Computed values

## In4GaAs5 (I-4m2)
HSE06 results
calculated widest gap near the Fermi level: 0.436 eV
calculated gap between filled and empty levels: 0.436 eV
measured: In0.8Ga0.2As (alloy, zinc blende, F-43m): band gap = 0.55 eV (film, 77 K, photoluminescence)

## Ag6InAl (R-3)
MACE-MPA-0 (machine-learned potential) results
elastic constant C44: 10.91 GPa
Poisson's ratio (Hill average): 0.393
longitudinal speed of sound in a polycrystal: 3.250 km/s
transverse speed of sound in a polycrystal: 1.366 km/s
elastic Debye temperature: 172.4 K

## KNaAsH (P3m1)
PET-MAD-S 1.6 (machine-learned potential) results
shear modulus (Hill average): 10.55 GPa
Young's modulus (Hill average): 26.69 GPa
elastic constant C11: 50.99 GPa
elastic constant C12: 15.63 GPa
elastic constant C13: 2.71 GPa
elastic constant C33: 33.42 GPa

## Ba2BiTaO6 (R-3), Y_Ta center, 1 out of 4
r²SCAN+D3(BJ)-ATM results
calculated widest gap near the Fermi level: 2.044 eV
calculated gap between filled and empty levels: 0.000 eV
measured: Ba2BiTaO6 (R-3): band gap = 3.2 eV (film, 40 nm, optical absorption)

## NaLiBe2P2 (P-3m1), (11-20) surface, 3.6 Å film
MACE-MPA-0+D3(BJ) (machine-learned potential) results
surface energy: 0.94 J/m2

## CaSn2S5 (Pmmn), atomically thin sheet, 3 monolayers
r²SCAN+rVV10 results
cleavage energy: 0.25 J/m2

## Hf6BGe2 (P31m), Ta_Hf center (14-fold site), 1 out of 18
r2SCAN results
lattice constant a: 7.247 Å
lattice constant c: 3.570 Å
mean distance from the doped site to its 2 nearest neighbours: 2.419 Å
change in volume per atom: -0.929 %

## La2Rh3AuSb4 (C222), Zr_La center, 1 out of 6
WC results
remark: doubtful: it includes the strain energy of another functional's geometry
substitution energy: 2.69 eV

## Y2Pt6P (C2/m), neutral V_Pt center (next to 1 P), simulation box of 36 atoms
PBEsol results
density of states within about 0.4 eV of the Fermi level: 0.407 states/eV per atom

## ScPtNiSn (F-43m), Zr substituting for Sc, 1 in 8
MACE-MPA-0 (machine-learned potential) results
substitution energy: 0.40 eV

## Nb2Ti3C5 (1 0 0) (C2/m), 8.9 Å thick film
r2SCAN results
surface energy: 3.87 J/m2

## Pb2Sn2Se2STe (Pmm2)
revTPSS results
remark: doubtful: it includes the strain energy of another functional's geometry
energy of mixing from Pb2Sn2S3Te and Pb2Sn2Se3Te in the Pmm2 structure: -6.679 meV/atom

## Li2CaHfF8 (I-4), Se_F center (next to 1 Hf and 1 Li), 1 out of 32
SevenNet-0 (machine-learned potential) results
substitution energy: 6.15 eV

## NiTi (0 1 0) (Pnma), 4.1 Å thick film
r²SCAN+rVV10 results
density of states within about 0.2 eV of the Fermi level: 1.000 states/eV per atom

## ordered In0.5Ga0.5Te, Zn_In center in a sheet, 1 out of 9
PBEsol results
remark: doubtful
net spin moment of the cell: 0.500 μB
largest spin moment on one atom: 0.044 μB

## VWTaC3 (P3m1)
r2SCAN results
volume: 10.2 Å³/atom

## YNpSb2 (P4/mmm)
PBEsol results
lowest optical phonon at the zone centre (negative if imaginary): 57.09 cm⁻¹

## MgB2GeO6 (R-3), neutral V_O center, 40-atom supercell, referenced to the pure elements
AM05 results
remark: doubtful: it includes the strain energy of another functional's geometry
defect formation energy: 5.36 eV

## ScHfRhZn (F-43m), neutral Hf_Zn center, simulation box of 32 atoms
PBEsol results
density of states within about 0.4 eV of the Fermi level: 0.775 states/eV per atom

## Sn3Si2 (Imm2)
r2SCAN results
lattice constant a: 4.296 Å
lattice constant b: 4.323 Å
lattice constant c: 30.80 Å
density: 4.788 g/cm³
mean distance to the nearest neighbour: 2.603 Å
mean distance from Sn to its 4 nearest neighbours: 2.698 Å

## monoclinic gadolinium niobate, Cu_Nb center, 1 out of 4
PBEsol results
net spin moment of the cell: 26 μB
largest spin moment on one atom: 6.846 μB

## LiCl2 (P-1), neutral V_Cl center (1-fold site), simulation box of 24 atoms
evGW0@r²SCAN results
remark: doubtful
calculated widest gap near the Fermi level: 4.758 eV

## M'-YTaO4 (P2/c), Ag substituting for Ta, 1 in 4
r²SCAN+D3(BJ)-ATM results
substitution energy: 13.69 eV

## HfPtSi (P21/m)
HSE06 results
calculated band gap: 0.00 eV

## Li2TlAlSe4 (I-4), neutral V_Li center (site 1 of 2), simulation box of 32 atoms
PBEsol results
remark: doubtful: the moment doesn't fit the electron count, so bands are partly filled on this k-mesh
net spin moment of the cell: 0.853 μB
largest spin moment on one atom: 0.094 μB

## Ti4GeC2Bi (11-20) (P-6m2), 6.3 Å thick film
r2SCAN results
density of states within about 0.2 eV of the Fermi level: 0.642 states/eV per atom

## Nb2WVS8 (Pmm2), neutral Nb vacancy (site 2 of 2), 24-atom cell
r2SCAN results
remark: doubtful: the cell, or its vacuum, may be too small for this result
spin polarisation near the Fermi level: -17.89 %

## K2Sb2SeTe3 (P1), neutral Se_Sb center (site 1 of 2), 32-atom supercell, referenced to the pure elements
PET-OMat-S (machine-learned potential) results
defect formation energy: 1.02 eV

## Ga4Al3P7 (Imm2), neutral Al vacancy (site 2 of 2), 28-atom cell, from the pure elements
r2SCAN results
defect formation energy: 5.31 eV

## Y3GeTe2 (P-3m1)
PET-OMAD-S (machine-learned potential) results
lowest optical phonon at the zone centre (negative if imaginary): 80.44 cm⁻¹

## thortveitite (scandium disilicate) (C2/m)
HSE12 results
calculated widest gap near the Fermi level: 7.009 eV
calculated gap between filled and empty levels: 7.009 eV

## PuOCl (plutonium oxychloride) (P4/nmm), (1 0 0) face, 5.9 Å thick film
HISS results
largest spin moment on one atom: 4.394 μB